Compound & Space group & System & Theory & Remark & Result & experimental value \\
\hline
CO2 & Pbcn & - & SevenNet-0+D3(BJ) (machine-learned potential) & - & volume 15 Å³/atom & CO2 (Pa-3): volume 14.82 Å³/atom (150 K, diffraction) \\
orthorhombic CdZn$_3$Se$_3$Te & Imm2 & - & PBEsol & - & hole mass (harmonic mean over directions) 0.190 m_e; energy relative to the R3m order 2.449 meV/atom & - \\
Ta2RuGe2 & P4/mbm & - & BEEF-vdW & - & formation energy -0.2 eV/atom & - \\
tetragonal ErLi$_2$Au$_3$ & P4/mmm & - & HSE06 & not the ground state & magnetic moment 0.5 μB/atom & - \\
YSc2InC & P4/mmm & - & PBEsol & - & bulk modulus 97 GPa & - \\
Zr5Pt3 & P-4m2 & - & r²SCAN & - & density 11.32 g/cm³; mean distance to the nearest neighbour 2.732 Å; lattice constant a 5.337 Å; lattice constant c 5.362 Å; mean distance from the Zr site to its first shell of neighbours 2.742 Å & - \\
trigonal MgCd$_5$S$_3$Te$_3$ & P3m1 & lattice fixed to that of MgHg$_5$S$_3$Te$_3$ & PET-OMAD-S (machine-learned potential) & - & elastic constant C44 10.09 GPa; Poisson's ratio (Hill average) 0.362; longitudinal speed of sound in a polycrystal 3.479 km/s; transverse speed of sound in a polycrystal 1.619 km/s; elastic Debye temperature 175.6 K & - \\
triclinic C$_{18}$H$_{10}$Cl$_2$O$_2$Se$_2$ & P-1 & at 2 GPa & r²SCAN+D3(BJ) & - & lattice constant a 3.669 Å; lattice constant b 8.560 Å; lattice constant c 11.06 Å; density 2.337 g/cm³; mean distance to the nearest neighbour 1.273 Å; shortest distance from Cl to its first shell of neighbours 1.734 Å & - \\
In5BP6 & C2/m & at 10 GPa & PBEsol & - & volume 17 Å³/atom & - \\
tetragonal Mo$_8$Ir & I4/mmm & - & PET-OMat-S (machine-learned potential) & - & elastic constant C44 85.04 GPa; Poisson's ratio (Hill average) 0.344; longitudinal speed of sound in a polycrystal 5.687 km/s; transverse speed of sound in a polycrystal 2.770 km/s; elastic Debye temperature 370.1 K & - \\
monoclinic Fe$_9$Al$_2$Ga & C2/m & C2/m-type ordering & HSE06 & - & computed band gap 0.0 eV & - \\
monoclinic Ru$_2$As$_3$Bi & Pm & - & PBEsol & - & volume 18 Å³/atom & - \\
tetragonal Li$_2$MgPbS$_4$ & I-4 & - & PET-MAD-S 1.6 (machine-learned potential) & - & elastic constant C44 26.47 GPa; Poisson's ratio (Hill average) 0.298; longitudinal speed of sound in a polycrystal 4.205 km/s; transverse speed of sound in a polycrystal 2.257 km/s; elastic Debye temperature 263.8 K & - \\
tetragonal Nb$_2$CoCu & I4/mmm & under uniaxial strain of -3% in the [110] direction & MACE-MPA-0 (machine-learned potential) & - & volume 15 Å³/atom & - \\
cubic Ba$_2$FeCoO$_6$ & Fm-3m & - & PBEsol & - & magnetic moment 0.6 μB/atom & - \\
tetragonal Y$_6$Ga$_2$CN & P4/mmm & - & HSE06 & - & density of states within about 0.2 eV of the Fermi level 0.245 states/eV per atom & - \\
double perovskite La$_2$FeCoO$_6$ & R-3 & under uniaxial strain of -0.75% in the [0001] direction & SCAN & - & magnetic moment 0.5 μB/atom & - \\
orthorhombic MgCd$_2$SnO$_4$ & Imm2 & - & PBEsol & - & volume 17 Å³/atom & - \\
Pb4CdS2Te3 & Cm & at 4 GPa & HSEsol & - & computed smallest direct gap 0.960 eV & - \\
orthorhombic CdPbAs$_2$ & Ama2 & lattice fixed to that of CdSnAs$_2$ & r²SCAN & - & mean distance to the nearest neighbour 2.612 Å; mean distance from the Pb site to its 4 nearest neighbours 2.704 Å & - \\
Ti3CoPd2Ge3 & Amm2 & +0.5% biaxial strain in the (001) plane & r²SCAN & - & volume 15 Å³/atom & - \\
Ba3Ge2Si2 & Immm & at 4.5 GPa & r²SCAN & - & computed band gap 0.0 eV & - \\
BiFe2AlO6 & P4/mmm & - & r²SCAN+SOC & - & density of states within about 0.2 eV of the Fermi level 0.319 states/eV per atom; largest spin moment on one atom 3.392 μB; largest orbital moment on one atom, in size 0.031 μB & - \\
orthorhombic AgHgSI & Pmma & - & WC & - & hole mass (harmonic mean over directions) 1.220 m_e & - \\
rhombohedral AlB$_3$As$_4$ & R3m & under uniaxial strain of +3% in the [1-100] direction & AM05 & doubtful: the gap is so narrow that the bands may be crossed or inverted & computed band gap 0.1 eV & - \\
1T-TaS2 & P-3m1 & - & r²SCAN+rVV10 & - & density of states within about 0.2 eV of the Fermi level 0.502 states/eV per atom; mean Fermi velocity 5.356 10⁵ m/s; shear modulus (Hill average) 34.33 GPa; Young's modulus (Hill average) 83.66 GPa; elastic constant C11 180.8 GPa; elastic constant C12 39.72 GPa & - \\
monoclinic Li$_2$AgAsSeS$_3$ & Cm & (100) in-plane biaxial strain of -2.4% & r²SCAN & - & energy relative to the unstrained cell 6.489 meV/atom; mean in-plane stress, positive in tension -1.880 GPa & - \\
Au5Zn3 & P4/mmm & +1.5% biaxial strain in the (001) plane & HSE03+SOC & - & density of states within about 0.2 eV of the Fermi level 0.202 states/eV per atom & - \\
CuO2F & C2221 & - & SG4 & - & volume 11 Å³/atom & - \\
monoclinic ordered PbS$_{0.25}$Se$_{0.25}$Te$_{0.5}$ & C2/m, monoclinic & - & WC & doubtful: it includes the strain energy of another functional's geometry & formation energy -0.4 eV/atom & - \\
LaAu2AlO4 & C2/m & - & WC & doubtful: it includes the strain energy of another functional's geometry & formation energy -1.9 eV/atom & - \\
orthorhombic Ti$_5$VAg$_8$ & Cmmm & - & PBEsol & not the ground state & magnetic moment 0.1 μB/atom & - \\